DFT results

Within GFN1-xTB (tight binding), cubic TiS2 in Fd-3m (+6.75% shear strain between [110] and [001]) is found to have a lowest optical phonon at the zone centre (negative if imaginary) of -39.06 cm⁻¹. Within r²SCAN, EuGe2Ir2 in Fmmm is found to have a theoretical band gap of 0.00 eV. Within TASK, HfO6Zr2 in P-31m is found to have a hole mass (harmonic mean over directions) of 1.164 m_e. Mg2O4Pd in Cmmm was studied in PBEsol, where its volume equals 10.9 Å³/atom. Within PBEsol, C2Sr in C2/m (remark: without LO-TO splitting) is found to have a top optical phonon of 1878 cm-1. Experimentally, C2Sr (I4/mmm) has a highest zone-centre phonon of 1850 cm⁻¹ (powder). Br4LiNaSr in Cm was studied in PBEsol, where its mean electronic relative permittivity equals 2.965 and its long-wavelength refractive index (mean over directions) equals 1.722. AlNbZr in I4/mmm was studied in r²SCAN, where its volume equals 19.5 Å³/atom. MgZn4 in I4/m (on the lattice of MgAl4) was studied in r2SCAN+D4, where its density of states within about 0.2 eV of the Fermi level equals 0.335 states/eV per atom. SrAl2C2 in P-3m1 (+1% biaxial strain in the (0001) plane) was studied in PBEsol, where its lowest optical phonon at the zone centre (negative if imaginary) equals 143.8 cm⁻¹, its mean lattice thermal conductivity at 300 K equals 18.04 W/(m K), its lattice thermal conductivity across the c axis at 300 K equals 20.81 W/(m K), its lattice thermal conductivity along the c axis at 300 K equals 12.51 W/(m K) and its mean lattice thermal conductivity at 300 K with a single isotope of each element equals 18.19 W/(m K). Within PBEsol+D4, Al2As3In2P in P-4m2 (-1% biaxial strain in the (110) plane) is found to have a volume of 24.0 Å³/atom. Within MS2, Al2AuPt in Fm-3m (remark: doubtful: it includes the strain energy of another functional's geometry) is found to have an energy of formation of -0.63 eV/atom. Within r²SCAN, Al4CO4 in Cmc21 (+1% biaxial strain in the (001) plane, other dimensions held) is found to have a lowest optical phonon at the zone centre (negative if imaginary) of 160.8 cm⁻¹, a mean electronic relative permittivity of 3.154 and a long-wavelength refractive index (mean over directions) of 1.776. As measured, unstrained Al4CO4 (orthorhombic) has a refractive index of 1.985 (at 589 nm, least principal value). HfSiW in Ima2 was studied in PBEsol, where its longitudinal speed of sound in a polycrystal equals 5.170 km/s, its transverse speed of sound in a polycrystal equals 2.901 km/s and its elastic Debye temperature equals 381.5 K. Within PBEsol, AgAuPd2Sn in P3m1 (on the lattice of Pd2AuInSn) is found to have a theoretical band gap of 0.00 eV. Within PBEsol, AuCoNi in I4mm is found to have a lowest optical phonon at the zone centre (negative if imaginary) of 113.7 cm⁻¹. LuNa2S3ScSe in Pm was studied in PBEsol+SOC, where its theoretical smallest direct gap equals 1.534 eV. Within HSE06+D3(BJ), TeOBr2 in Pca21 (remark: doubtful: it relaxed to a cell whose proportions differ from the given one's by over 8%) is found to have a volume of 24.8 Å³/atom. B4Ni in R-3m (-2% biaxial strain in the (0001) plane) was studied in MACE-MPA-0 (machine-learned potential), where its volume equals 7.2 Å³/atom. Within HSE06, CoI6Pb2 in C2/m is found to have a theoretical band gap of 2.29 eV. Within MS2, MgNZr3 in Pm-3m is found to have a density of states within about 0.2 eV of the Fermi level of 0.456 states/eV per atom. Within GAM, MoSe12W3 in R-3 is found to have an energy of formation of 0.27 eV/atom. Within SevenNet-l3i5 (machine-learned potential), CaInLiZr in F-43m is found to have an energy of formation of -0.08 eV/atom. Within PET-OMat-S (machine-learned potential), Ge5SSe2Te2 in R3m (remark: without LO-TO splitting) is found to have a top optical phonon of 237 cm-1. InGa2AlSb4 in P-42m was studied in r²SCAN, where its hole mass (harmonic mean over directions) equals 0.090 m_e. Within HSE06, Cu2CdSiS2Te2 in C2 is found to have a volume of 23.5 Å³/atom. SiGeCl4 in Pmn21 was studied in PET-OMat-S+D3(BJ) (machine-learned potential), where its lowest optical phonon at the zone centre (negative if imaginary) equals 14.41 cm⁻¹. ZnTiO3 in Pnma (on the lattice of ZnZrO3) was studied in PBEsol (remark: without LO-TO splitting), where its top optical phonon equals 678 cm-1. Within PBEsol, Lu3MgN in Pm-3m is found to have a Poisson's ratio (Hill average) of 0.246, a longitudinal speed of sound in a polycrystal of 4.084 km/s, a transverse speed of sound in a polycrystal of 2.369 km/s and an elastic Debye temperature of 285.9 K. Within PBEsol+DMFT, Li3O4Rh in Cmmm (-2% biaxial strain in the (010) plane) is found to have a largest lasting moment of a d shell in the paramagnet of 0.983 μB and a largest instantaneous moment of a d shell of 1.649 μB. GaAlB2N4 in Pm was studied in GW (G₀W₀@r2SCAN), where its theoretical smallest direct gap equals 5.763 eV. MoNbSi4 in C2/m (at 6 GPa) was studied in SevenNet-l3i5 (machine-learned potential), where its volume equals 13.9 Å³/atom. rock salt CdSe (-2.4% biaxial strain in the (110) plane) was studied in PBEsol, where its volume equals 21.7 Å³/atom. As measured, unstrained CdSe (P63mc) has a volume of 28.05 Å³/atom (diffraction).